First-principles data

Compound & Space group & System & Functional & Remark & Formation enthalpy [eV/atom] & experimental value \\
\hline
Y$_{2}$CuAgO$_{4}$ & #164 & SL with (m, n) = (2, 2) & MACE-MPA-0 (machine-learned potential) & - & -2.46 & - \\
Zr$_{6}$Si$_{2}$BC & #38 & SL with (m, n) = (2, 2) & PET-OMat-S (machine-learned potential) & - & -0.74 & - \\
delafossite AgScO$_{2}$ & #166 & - & RPA@r²SCAN & - & -2.49 & - \\
CaPb$_{2}$Se$_{3}$ & #71 & - & DFT (PBEsol) & - & -1.03 & - \\
Co2Zn2SnGe & Amm2 & 1 + 1 superlattice & MACE-MPA-0 (machine-learned potential) & - & -0.08 & - \\
ScSbIn$_{2}$O$_{6}$ & #146 & SL with (m, n) = (1, 1) & r2SCAN meta-GGA & - & -2.13 & - \\
Co$_{3}$Ni & #12 & - & DFT (PBEsol) & - & 0.01 & - \\
W$_{2}$Pt$_{2}$AlCu & #99 & SL with (m, n) = (1, 1) & DFT (PBEsol) & - & -0.28 & - \\
RbZnP & P63/mmc & - & HSE06 hybrid DFT & - & -0.47 & - \\
MoSi2-type TaNi$_{2}$ & - & - & RPA@r²SCAN & - & -0.29 & - \\
YLu & P-3m1 & 4 + 4 superlattice & DFT (PBEsol) & - & 0.01 & - \\
Hf4Ga2BC & R3m & 2 + 2 superlattice & PET-OMat-S (machine-learned potential) & - & -0.60 & - \\
Ru$_{2}$BiSb & #26 & SL with (m, n) = (1, 1) & SevenNet-0 (machine-learned potential) & - & 0.05 & - \\
Cu$_{2}$Zn$_{2}$Ge & #164 & - & HSE06 hybrid DFT & - & 0.01 & - \\
BiSeI & #186 & - & DFT-LDA & - & -0.66 & BiSeI (Pnma): formation enthalpy = -103 kJ/mol (at 298 K, by electromotive force measurements) \\
MnCu$_{2}$Ag$_{2}$ZnAl$_{2}$ & #99 & SL with (m, n) = (1, 1) & MS0 & doubtful: it includes the strain energy of another functional's geometry & -0.18 & - \\
YBiIn$_{2}$O$_{6}$ & #187 & SL with (m, n) = (2, 2) & DFT-LDA & doubtful: it includes the strain energy of another functional's geometry & -2.29 & - \\
Er2SbSe & R-3m & - & DFT (PBEsol) & - & -1.54 & - \\
La$_{2}$NiPtGe$_{4}$ & #38 & SL with (m, n) = (1, 1) & HSE06 hybrid DFT & - & -0.95 & - \\
ordered Mg$_{0.75}$Zn$_{0.25}$Se & #215 & - & r2SCAN meta-GGA & - & -1.30 & - \\
ordered Sr$_{0.5}$Ca$_{0.5}$MoO$_{4}$ & #82 & SL with (m, n) = (1, 1) & DFT (PBEsol) & - & -2.59 & - \\
CrMoP2 & P-3m1 & 3 + 3 superlattice & vdW-DF2 & doubtful: it includes the strain energy of another functional's geometry & -0.23 & - \\
ordered Ba$_{0.5}$Ca$_{0.5}$Ag$_{2}$Ge$_{2}$ & #123 & SL with (m, n) = (1, 1) & DFT (PBEsol) & - & -0.35 & - \\
CoSn2 & I4/mcm & - & DFT-LDA & doubtful: it includes the strain energy of another functional's geometry & -0.15 & - \\
Ti$_{6}$AgAu & #200 & SL with (m, n) = (1, 1) & PET-OMAD-S (machine-learned potential) & - & -0.21 & - \\
AgAuIn$_{4}$ & #187 & SL with (m, n) = (3, 3) & SOGGA & doubtful: it includes the strain energy of another functional's geometry & -0.04 & - \\
TiVB2 & Pmc21 & 2 + 2 superlattice & DFT-LDA & doubtful: it includes the strain energy of another functional's geometry & -0.91 & - \\
LaRuIrAsSi & #99 & SL with (m, n) = (2, 2) & HSE06 hybrid DFT & doubtful: it includes the strain energy of another functional's geometry & -1.05 & - \\
HfCo4Zn & F-43m & - & DFT-LDA & doubtful: it includes the strain energy of another functional's geometry & -0.29 & - \\
Mg$_{2}$PN$_{3}$ & #36 & - & r2SCAN meta-GGA & - & -1.19 & - \\
ordered RuPSe$_{0.5}$S$_{0.5}$ & #2 & SL with (m, n) = (4, 4) & SevenNet-l3i5 (machine-learned potential) & - & -0.53 & - \\
MgSe & P42/mnm & - & HSE06 hybrid DFT & - & -1.40 & MgSe (NaCl type (B1), Fm-3m): formation enthalpy = -272 kJ/mol (298 K) \\